Simulation summary

Within PET-OMat-S (machine-learned potential), La$_{3}$AuAg$_{3}$ intermetallic (space group Imm2, No. 44) is found to have a volume per atom of 27.4 Å³/atom.
the strontium aluminum gallium oxide Sr$_{6}$AlGaO$_{2}$ (space group Fm-3m, No. 225) was studied in BLYP, where its volume per atom equals 28.7 Å³/atom.
Within MACE-MPA-0+D3(BJ) (machine-learned potential), Li$_{2}$AgAsS$_{4}$ (space group I-42m, No. 121) is found to have a volume per atom of 20.2 Å³/atom.
Within optB88-vdW, the hafnium telluride HfTe (space group P4/nmm, No. 129) is found to have a volume per atom of 25.2 Å³/atom.
NbV$_{4}$Ru intermetallic (space group Amm2, No. 38) was studied in r²SCAN, where its volume per atom equals 14.0 Å³/atom.
Within r²SCAN+D3(BJ), Au2Al (space group Cmc21) is found to have a volume per atom of 16.9 Å³/atom.
In2AlPAs2 (space group Pm) was studied in PET-OMAD-S (machine-learned potential), where its volume per atom equals 25.4 Å³/atom.
the lanthanum titanium tin oxide LaTiSnO$_{6}$ (space group I-4, No. 82) was studied in LDA+U, where its volume per atom equals 13.3 Å³/atom.
Within r²SCAN, AuAg2SiSe4 (space group I-42m) is found to have a volume per atom of 24.9 Å³/atom.
Ni$_{2}$AuZn intermetallic (space group Pmmn, No. 59) was studied in GGA-PBEsol, where its volume per atom equals 12.6 Å³/atom.
Within r²SCAN, Si$_{6}$CSn$_{2}$Ge$_{3}$ (space group C2, No. 5) is found to have a volume per atom of 20.7 Å³/atom.
BaAg$_{2}$Sn$_{2}$ intermetallic (space group I4/mmm, No. 139) was studied in GGA-PBEsol, where its volume per atom equals 26.0 Å³/atom. In experiments on it, the volume is 26.26 Å³/atom (diffraction).
Within r²SCAN, zinc-blende CdS (space group F-43m) is found to have a volume per atom of 25.4 Å³/atom. Measurements on CdS (F-43m) find a volume of 24.81 Å³/atom (diffraction).
Within GGA-PBEsol, SiC$_{2}$N$_{4}$ (space group Pn-3m, No. 224) is found to have a volume per atom of 21.2 Å³/atom.
Within CHGNet 0.3.0 (machine-learned potential), the iron cobalt silicide FeCo$_{3}$Si$_{2}$ (space group C2/m, No. 12) is found to have a volume per atom of 10.9 Å³/atom.
Within GGA-PBEsol, fcc cobalt metal is found to have a volume per atom of 10.4 Å³/atom. When Co (Fm-3m) is measured, the volume is 11.17 Å³/atom (diffraction).